Formula	Space group	Case	lab value	Method	Result
WOBr4	I4	-2.25% biaxial strain in the (001) plane, other dimensions held	-	HSE06	computed smallest direct gap 1.700 eV
wurtzite beryllium oxide	-	-2.4% [1-100] uniaxial strain	unstrained BeO (wurtzite, P63mc): band gap = 10.5 eV (approximate value)	HSE06	computed smallest direct gap 9.694 eV; hole mass (harmonic mean over directions) 1.063 m_e; energy relative to the unstrained cell 5.381 meV/atom; uniaxial stress, positive in tension -10.29 GPa
AgB2LiS4	I-4	[110]–[001] shear strain: +1.12%	-	HSE06	computed smallest direct gap 3.469 eV; energy relative to the unstrained cell 0.319 meV/atom; shear stress 0.585 GPa
Bi2O4Sr	R-3m	-	-	TASK	computed smallest direct gap 3.838 eV
ordered CdS0.5Se0.5	P3m1	-	-	r2SCAN	computed smallest direct gap 1.163 eV
ordered In0.75Al0.25P0.75As0.25	Pmm2	with the lattice vectors of Ga3AlP3As	-	HSE06	computed smallest direct gap 2.020 eV
KAlO2	Pbca	+1.6% biaxial strain in the (001) plane	-	HSE06	computed smallest direct gap 5.714 eV
Ba4Cl10Sn	I4/m	-	-	M06-SX	computed smallest direct gap 5.443 eV
ClF3Ge	Cmc21	3 GPa	-	HSE06+D3	computed smallest direct gap 6.245 eV
ordered In0.25Al0.75P	Amm2	-1% (100) biaxial strain	-	OFR2	computed smallest direct gap 1.598 eV
AlGeO6Ta	P42nm	+2% [001] uniaxial strain	-	GLLB-SC	computed smallest direct gap 4.341 eV
tetragonal CHN	I4mm	1.5 GPa	-	HSE06+D3	computed smallest direct gap 8.295 eV
C6HI2N3O6	C2	-	-	HISS+SOC	computed smallest direct gap 2.942 eV
gamma-Ge3N4	Fd-3m	-2.4% biaxial strain in the (110) plane	-	AK13	computed smallest direct gap 2.959 eV
GeLa4O10Zr	Amm2	with the lattice vectors of La4HfZrO10	-	HSE06	computed smallest direct gap 4.688 eV; median energy of the optical transitions 9.902 eV
AgBaSe3Y	Cmcm	-2% (001) biaxial strain	-	HSE06	computed smallest direct gap 2.420 eV
Hf4S4Se6Sn	P3m1	+1% [1-100] uniaxial strain	-	HSE06	computed smallest direct gap 1.720 eV
cubic potassium hexabromotellurate	Fm-3m	[001] axis strained by -3%, remaining dimensions unchanged	-	rSCAN	computed smallest direct gap 2.423 eV
hexagonal lithium antimonide	-	under biaxial strain of +3.6% in the (0001) plane, other dimensions fixed	Li3Sb (Fm-3m): smallest direct gap = 3.1 eV (film, optical)	GW (G₀W₀@PBEsol)	computed smallest direct gap 2.493 eV
C2H6Cl5SeTa	Cmc21	at 0.5 GPa	-	rev-vdW-DF2	computed smallest direct gap 2.249 eV
Sc3InGaN5	Imm2	-3% biaxial strain in the (001) plane	-	LDA	computed smallest direct gap 0.714 eV
β-tridymite SiO2	P63/mmc	+1.5% shear strain between [11-20] and [0001]	unstrained SiO2 (P42/mnm): optical gap = 8.75 eV (single crystal, 290 K, optical absorption threshold)	B1WC	computed smallest direct gap 7.206 eV
C3H6S	P21/c	-	-	rVV10	computed smallest direct gap 1.791 eV
Ca2Sb2SeSr2	I4/mmm	with the lattice vectors of Ba2Ca2Sb2Se	-	WC	computed smallest direct gap 0.986 eV
C17H22B10	P-1	-	-	PBE0	computed smallest direct gap 3.557 eV
CdS3Sn3Te	R3m	-	-	HSEsol	computed smallest direct gap 1.853 eV
AsBaK	F-43m	-	-	LAK	computed smallest direct gap 1.705 eV
ordered Si0.5Ge0.5O2	I-4	-	-	QSGW	computed smallest direct gap 9.800 eV; median energy of the optical transitions 17.35 eV
GaHfLiPt	F-43m	-	-	HSE12s	computed smallest direct gap 2.476 eV; hole mass (harmonic mean over directions) 0.522 m_e; median energy of the optical transitions 3.827 eV
Ba2BiH	P4/nmm	-	-	evGW0@r2SCAN	computed smallest direct gap 1.342 eV
carbon ditelluride (CTe2)	P42/mnm	-	-	PBEsol+D3	computed smallest direct gap 0.908 eV
GaKTe2	I-42d	-	-	HSE06	computed smallest direct gap 2.183 eV